First-principles data

| formula | symmetry | system | theory | remark | result | measured |
|---|---|---|---|---|---|---|
| Co2 Cu4 Pt1 | R3m | -2.4% biaxial strain in the (0001) plane | MACE-MPA-0 (machine-learned potential) | - | volume 12.1 Å³ per atom | - |
| Mo3 Se1 Te7 W1 | P3m1 | - | revPBE | doubtful: it includes the strain energy of another functional's geometry | formation energy -0.24 eV/atom | - |
| Nb1 Re1 S3 Te1 | P3m1 | - | r2SCAN+rVV10 | - | DOS within ~0.2 eV of EF 0.581 states/eV per atom | - |
| ordered Sc0.8Al0.2N | I4/mmm | - | PET-OMAD-S (machine-learned potential) | - | C44 173.2 GPa; Poisson's ratio (Voigt–Reuss–Hill average) 0.174; polycrystalline longitudinal elastic wave velocity vl 9.878 km/s; transverse wave speed cT in a polycrystalline solid 6.205 km/s; θD from the mean sound velocity 924.3 K | - |
| Au1 Li1 Ta2 | Pmmm | - | WC | - | DOS within ~0.2 eV of EF 0.870 states/eV per atom; Fermi velocity averaged over the Fermi surface 4.174 10⁵ m/s | - |
| Br4 Fe1 Mn1 | - | atomically thin sheet | r2SCAN | doubtful: the run may have ended in a false, metastable or unconverged electronic or spin state | WF 5.16 eV | - |
| Co2 Ge1 Pd2 Si1 | P3m1 | - | PET-OMat-S (machine-learned potential) | doubtful: it relaxed to a cell whose proportions differ from the given one's by over 8%; without LO-TO splitting | top zone-centre optical mode 363 cm⁻¹ | - |
| B2NP | P-6m2 | - | GFN1-xTB (tight binding) | doubtful | CBM effective mass 0.20 m₀ | - |
| O6 Sn1 Sr2 Ti1 | I4/m | on the lattice of Sr2HfSnO6 | PBE | - | CBM effective mass 0.52 m₀ | - |
| Al5 As7 Ga2 | C2 | +3% biaxial strain in the (100) plane | PBEsol | - | directionally averaged hole effective mass (harmonic mean) 0.159 m₀; total energy per atom referenced to zero strain 14.16 meV per atom; mean in-plane stress σ∥ (positive = tensile) 3.246 GPa | - |
| cubic perovskite calcium stannate | Pm-3m | - | SCAN | - | volume 12.9 Å³ per atom | volume = 12.28 Å³/atom (diffraction) |
| Y2ScInN4 | P2/m | -1% biaxial strain in the (010) plane | PBEsol | without LO-TO splitting | top zone-centre optical mode 582 cm⁻¹ | - |
| Hf1 Lu2 O7 Si1 | Cm | - | SevenNet-0 (machine-learned potential) | - | volume 14.2 Å³ per atom | - |
| Al1 B2 Ga1 N6 Sc2 | Cm | +2% uniaxial strain along [100] | GLLB-SC | - | computed electronic band gap 4.00 eV | - |
| In1 N3 Sc2 | P4/mmm | +4.5% uniaxial strain along [001], other dimensions held | MACE-MPA-0 (machine-learned potential) | - | lowest q = 0 optical phonon frequency ν_opt (minus sign if imaginary) 82.29 cm⁻¹ | - |
| CsCl-type SiRu | Pm-3m | - | PBE | - | DOS within ~0.2 eV of EF 0.148 states/eV per atom; direction-averaged Drude plasma frequency 5.701 eV; direction-averaged ρλ 16.93 10⁻¹⁶ Ω m² | - |
| ordered W0.5Mo0.5C | R-3m | - | PBEsol | - | volume 10.2 Å³ per atom | - |
| Al2 Au1 | I4/mcm | +2.25% biaxial strain in the (110) plane | PET-OMAD-S (machine-learned potential) | - | volume 17.3 Å³ per atom | unstrained Al2 Au1 (Fm-3m): volume = 18.00 Å³/atom (diffraction) |
| alpha-MoSi2 | I4/mmm | +2% biaxial strain in the (110) plane, other dimensions held | CHGNet 0.3.0 (machine-learned potential) | - | total energy per atom referenced to zero strain 12.49 meV per atom; mean in-plane stress σ∥ (positive = tensile) 6.551 GPa | - |
| K1 Sb2 | Fd-3m | - | LDA+SOC | doubtful | DOS within ~0.2 eV of EF 0.731 states/eV per atom | - |
| Ag2CuSn | P-6m2 | at 4 GPa | r2SCAN | - | a-axis length 3.009 Å; unit cell dimension c 17.68 Å; mass per unit volume 9.531 g/cc; mean nearest-neighbour (NN) spacing 2.755 Å | - |
| C1 N4 Ti4 V1 | Immm | - | rSCAN | - | DOS within ~0.2 eV of EF 0.460 states/eV per atom | - |
| ordered Cs0.75Rb0.25Cl | Cmmm | -1% biaxial strain in the (001) plane | PBE | - | total energy per atom referenced to zero strain 1.072 meV per atom; mean in-plane stress σ∥ (positive = tensile) -0.391 GPa | - |
| Ge1 O6 Si2 | C222 | - | PBE | without LO-TO splitting | top zone-centre optical mode 1138 cm⁻¹ | - |